Computed values

Within DFT-PBEsol, CoGa₃ in P4₂/mnm (-1.5% axial strain in the [001] direction) is found to have an energy relative to the unstrained cell of 1.493 meV/atom and a uniaxial stress, positive in tension of -1.816 GPa.
Within DFT (LDA), delta-molybdenum mononitride in P6₃mc ((0001) plane strained biaxially by +1.5%) is found to have a volume of 9.9 Å³ per atom. Measurements on unstrained MoN (P63mc) find a volume of 10.01 Å³/atom (diffraction).
YSc₂Al₂N₅ in R3̄m was studied in PET-OMat-S (machine-learned potential), where its lowest optical phonon at the zone centre (negative if imaginary) equals 91.55 cm⁻¹.
Na₂CuNbO₄ in P6̄m2 was studied in DFT-PBEsol, where its energy of formation equals -1.65 eV per atom.
willemite-II trisilicon tetranitride (uniaxial [001] strain of +3%, laterally clamped) was studied in non-SCC DFTB (tight binding), where its energy relative to the unstrained cell equals 12.61 meV/atom and its uniaxial stress, positive in tension equals 13.90 GPa.
Within PET-OMat-S (machine-learned potential), MgCo₆Ge₆ in P6/mmm is found to have a volume of 13.2 Å³ per atom. Measurements on it find a volume of 13.27 Å³/atom (diffraction).
YAlO3 in Imma was studied in DFT (r2SCAN), where its mean electron mass equals 0.78 electron masses.
Fe₂PtNi in Pmm2 ((010) plane strained biaxially by -1%) was studied in DFT-PBEsol, where its net moment equals 1.54 μB per atom.
Within DFT (r2SCAN), Li₃Ag₃Sn₂ in Pmm2 ((001) plane strained biaxially by -1.5%) is found to have a density of states within about 0.2 eV of the Fermi level of 0.260 states/eV per atom.
A sheet of Bi5SbTe9 (+1% biaxial strain in its plane) was studied in r2SCAN+rVV10, where its ionization potential equals 5.48 eV.
Within HSE06@PBE, AlBN₂ in Cm ((001) plane strained biaxially by +0.5%) is found to have a theoretical smallest direct gap of 4.052 eV.
ZrTlAlAs₂ in P4̄m2 was studied in DFT-PBE, where its energy of formation equals -0.25 eV per atom.